First-principles data

With HSE06+D3, we obtain for Bi1 Ca1 F1 S2 in P4/nmm a formation energy per atom of -1.93 eV per atom.

With r2SCAN, we obtain for YNi6Ge4 in P-6m2 a formation energy per atom of -0.47 eV per atom.

Calculations on Cl2 Pb1 in Fm-3m with r2SCAN+rVV10 yield a formation energy per atom of -1.43 eV per atom. In the lab, Cl2 Pb1 (Pnma) shows a formation enthalpy of -359 kJ/mol (standard enthalpy quoted from a thermochemical table).

With r2SCAN, we obtain for Ca2 O4 Ti1 in Pbam a formation energy per atom of -3.36 eV per atom.

With r2SCAN+rVV10, we obtain for Au1 Ca1 In1 in Pnma a formation energy per atom of -0.75 eV per atom.

With r2SCAN, we obtain for Hf36 Mo1 P17 Sn18 in P-3m1 a formation energy per atom of -0.81 eV per atom.

With r2SCAN+rVV10, we obtain for Zr3PbC in Pm-3m a formation energy per atom of -0.53 eV per atom.

With r2SCAN+rVV10, we obtain for C1 Sc1 Ta1 in P3m1 a formation energy per atom of -0.55 eV per atom.

With r2SCAN+rVV10, we obtain for Gd2 Os1 in I4/mmm a formation energy per atom of -0.13 eV per atom.

With r2SCAN, we obtain for ZrPt5As in P4/mmm a formation energy per atom of -0.76 eV per atom.

Calculations on HfTiN2 in R-3m with r2SCAN yield a formation energy per atom of -1.89 eV per atom.

Calculations on Bi16 Ca16 Mg7 W1 in P1 with r2SCAN+rVV10 yield a formation energy per atom of -0.79 eV per atom.